We ran DFT (PBEsol) on Ti2Ga (space group P6_3/mmc, #194) and found that its formation energy is -0.4 eV/atom. As measured, Ti2Ga (P63/mmc) has a formation enthalpy of -117 kJ/mol (powder, 298 K, direct synthesis calorimetry). We ran DFT-LDA on AuInAsCl (space group Pmn2_1, #31) (remark: doubtful: it includes the strain energy of another functional's geometry) and found that its formation energy is -0.2 eV/atom. When GaSc3N4 (space group Pm, #6) is calculated with DFT (PBE), the formation energy is -1.4 eV/atom. When YSiGeTaO8 (space group I-4, #82) is calculated with DFT (PBEsol), the formation energy is -2.8 eV/atom. When a 2D sheet of HfTaS2Te2 (space group P2/m, #10) (1-layer) is calculated with MACE-MPA-0 (machine-learned potential) (remark: doubtful: it includes the strain energy of another functional's geometry), the formation energy is -0.9 eV/atom. When HfSnSe2S2 (space group P1, #1) is calculated with DFT (PBE), the formation energy is -0.7 eV/atom. We ran PET-OMat-S+D3(BJ) (machine-learned potential) on Li3PS4 (space group I-42m) and found that its formation energy is -1.1 eV/atom. When marcasite FeTe2 (space group Pnnm, #58) is calculated with RPBE (remark: doubtful: it includes the strain energy of another functional's geometry), the formation energy is -0.1 eV/atom. As measured, it has a formation enthalpy of -17.3 kcal/mol (ε, 298 K). When Al3AsP2 (space group Cmc21) is calculated with PET-OMat-S (machine-learned potential), the formation energy is -0.6 eV/atom. We ran PET-OMAD-S (machine-learned potential) on ZrTiGe2Si2 (space group F222, #22) and found that its formation energy is -0.6 eV/atom. When NaLi2S3 (space group Amm2, #38) is calculated with r2SCAN meta-GGA (remark: doubtful: it includes the strain energy of another functional's geometry), the formation energy is -1.0 eV/atom. When LiGaO2 (space group I4_1/amd, #141) is calculated with DFT-LDA (remark: doubtful: it includes the strain energy of another functional's geometry), the formation energy is -2.3 eV/atom.